fergusonite YNbO4 (C2/c, monoclinic), niobium-site manganese, 1 of 4 replaced | mBEEF | calculated widest band gap in the vicinity of the Fermi level: 1.931 eV | calculated energy separation between the highest filled and lowest empty states: 1.931 eV [measured: undoped YNbO4 (C2/c): band gap 4.1 eV (powder, absorption edge and luminescence excitation)]
V2TiMoO8 (Cmm2), (010) surface, 9.9 Å film | DFT-HSE06 | net magnetic moment μ: 0.28 μ_B/atom
SnSe(110) surface (I4/m, tetragonal), slab thickness = 12.1 Å | DFT (LDA) | electron affinity: 4.25 eV [measured: SnSe (orthorhombic (GeS-type, Pnma)): electron affinity 4.03 eV ((100) face, photoemission plus optical absorption)]
Ba3Ti2PbO9 (P-3m1, trigonal), neutral barium monovacancy (site 2 of 2), pure-element reservoirs, 30-atom supercell | SevenNet-0 (machine-learned potential) | defect formation enthalpy ΔH_f: 7.82 eV
Nb2Mo4IrAl (Pm), neutral C interstitial, 32-atom cell, from the pure elements | DFT-PBEsol | defect formation enthalpy ΔH_f: 1.16 eV
Ba2LaRuO6 (P-1), Se substituting for O (site 3 of 3), 1 in 24 | DFT-r2SCAN (remark: not the ground state) | highest spin magnetic moment among all atomic sites: 1.810 μB
Ba2CoB2O6(010) surface (C2/m, monoclinic), slab thickness = 7.9 Å | DFT-PBEsol (remark: not the ground state) | net magnetic moment μ: 0.27 μ_B/atom
NbCoAs(010) surface (Pnma, orthorhombic), slab thickness = 5.6 Å | DFT-r2SCAN | E_surf: 2.15 J/m2
La2Pd3AlSi4 (P-4m2, tetragonal), neutral interstitial hydrogen atom, pure-element reservoirs, 40-atom supercell | DFT-HSE06 (remark: doubtful: it includes the strain energy of another functional's geometry) | defect formation enthalpy ΔH_f: 0.57 eV
Na5HCl2F2 (C2/m, monoclinic) | DFT-PBEsol (remark: doubtful: the cell and its end members may not have kept one structure) | Na5HF4–Na5HCl4 mixing energy (C2/m endmembers as reference): 47.34 meV/atom
Y2IrNi3 (R-3m, rhombohedral), neutral nickel monovacancy, 24-atom host supercell | DFT-PBEsol | near-Fermi-level density of states (DOS, window half-width ≈ 0.4 eV): 0.823 states/eV per atom
Ti3FeAl3Si2 (P31m), neutral Si vacancy, 27-atom cell | BEEF-vdW | near-Fermi-level density of states (DOS, window half-width ≈ 0.4 eV): 0.801 states/eV per atom
Zr2Ir2NiCuAl2 (P-4m2, tetragonal), zirconium-site hafnium, x_Hf = 25% | HSEsol | near-Fermi-level density of states (DOS, window half-width ≈ 0.4 eV): 0.493 states/eV per atom
NaHgSe (C2/m), neutral Na-on-Hg antisite, 24-atom cell | DFT (LDA) | net spin magnetisation per cell: 1 μB | highest spin magnetic moment among all atomic sites: 0.374 μB
YZrN2 (P4/mmm), neutral Y vacancy, 32-atom cell | DFT (LDA) | near-Fermi-level density of states (DOS, window half-width ≈ 0.4 eV): 0.167 states/eV per atom
Nb3TeCl7 (P-3m1, trigonal) | HISS | effective mass of electrons: 4.20 m0